PBE+D3 run on ordered AlP0.25As0.75 (#7) (remark: doubtful: it includes the strain energy of another functional's geometry) finished: formation energy = -0.52 eV per atom
rVV10 run on Br6 Ge2 Mg1 (#164) (remark: without LO-TO splitting) finished: highest optical phonon frequency at Γ = 289 cm^-1
GFN1-xTB (tight binding) run on Nb1 S1 Se1, free-standing 2D crystal (remark: without LO-TO splitting) finished: highest optical phonon frequency at Γ = 327 cm^-1
GFN1-xTB (tight binding) run on Hf1 N8 Si5 (#216) finished: atomic volume = 9.7 Å³ per atom
rev-vdW-DF2 run on C1 Pb1 Si1 Sn1 (#25), +2% axial strain along [010] at fixed cross-section finished: calculated band gap = 0.00 eV
PBE run on rutile VO2 (P42/mnm) finished: density of states within about 0.2 eV of the Fermi energy = 0.463 states/eV per atom, spin polarization near E_F = 97.44 %, largest on-site spin moment = 1.178 Bohr magnetons
GFN1-xTB (tight binding) run on fluorite-type cobalt disilicide, under an applied pressure of 5 GPa (remark: without LO-TO splitting) finished: highest optical phonon frequency at Γ = 361 cm^-1
PBEsol run on B3As2Sb (P3m1), -2.4% uniaxial strain along [0001], other dimensions held finished: lowest zone-center optical phonon frequency (negative if imaginary) = 96.17 cm^-1, direction-averaged optical dielectric constant = 10.42, orientationally averaged refractive index in the long-wavelength limit = 3.228
PBE run on Cr1 N3 Ru1 Zr1 (#107), constrained to the HfZrCrN3 lattice finished: mean distance to the closest neighbouring atom = 2.139 angstrom, average distance from the Ru site to its 6 nearest neighbors = 2.251 angstrom
MACE-MPA-0 (machine-learned potential) run on Mg1 Pb1 (#51), (001)-plane biaxial strain: +3% (remark: doubtful) finished: E(ε) − E(0) = 4.260 meV/atom, average of the two in-plane principal stresses (tension taken as positive) = 0.854 GPa
PBEsol run on Lu1 Nb1 O8 Sc1 Ta1 (#3) (remark: doubtful) finished: hole conductivity effective mass (directional harmonic mean) = 2.148 m₀
PBEsol run on PdTe2 (P-3m1), at 6 GPa finished: density of states within about 0.2 eV of the Fermi energy = 0.445 states/eV per atom, avg. Fermi velocity v_F = 7.358 10⁵ m/s
TPSS run on B6 N5 Sb1 (#8) finished: density of states within about 0.4 eV of the Fermi energy = 0.077 states/eV per atom
PBEsol run on 14H-silicon carbide, (10-10)-plane biaxial strain: +3% finished: effective mass of electrons = 0.45 m₀; vs expt.: unstrained SiC (α, P63mc): electron mass 0.6 m_e (averaged effective mass)
MACE-MPA-0+D3(BJ) (machine-learned potential) run on In1 Sb1 Se2 Te1 (#160), (0001)-plane biaxial strain: +2% finished: atomic volume = 27.7 Å³ per atom
PBE run on CsCl-type PdIn, (001)-plane biaxial strain: +3% finished: lowest zone-center optical phonon frequency (negative if imaginary) = 117.0 cm^-1
PBE+D3(BJ) run on HfCl4 (P2/c), -1% uniaxial strain along [100] finished: lattice parameter a = 6.243 angstrom, b lattice parameter = 7.412 angstrom, c-axis length = 6.168 angstrom, density ρ = 3.916 g/cm^3, mean distance to the closest neighbouring atom = 2.375 angstrom, shortest Cl–X distance (X in the first shell) = 2.308 angstrom; vs expt.: HfCl4 (P2/c): a = 6.327, b = 7.377, c = 6.2 Å (diffraction, on the paper's own axes); unstrained HfCl4 (P2/c): density 3.9 g/cm³
PBE run on cubic perovskite KBiO3 (Pm-3m) finished: atomic volume = 15.7 Å³ per atom
r2SCAN run on Nb2 S5 (#55), under an applied pressure of 7.5 GPa finished: calculated band gap = 0.00 eV
PBE run on Cu3 Ga1 In2 O6 (#12) (remark: doubtful) finished: hole conductivity effective mass (directional harmonic mean) = 2.878 m₀
GW (G₀W₀@PBE) run on Cl1 In1 Li1 N1 (#160) finished: calculated smallest valence-to-conduction band gap at the same k-point = 1.841 eV
revPBE run on hcp In (P63/mmc) (remark: doubtful: it includes the strain energy of another functional's geometry) finished: energy relative to the R-3m phase = -1.94 meV/atom
PBE+D3 run on F2 Ge1 N2 Si1 (#65), under an applied pressure of 1.5 GPa finished: calculated band gap = 1.15 eV
LDA run on ZnZrI6 (R3), +3% shear strain between [11-20] and [1-100] (remark: doubtful) finished: effective mass of electrons = 0.55 m₀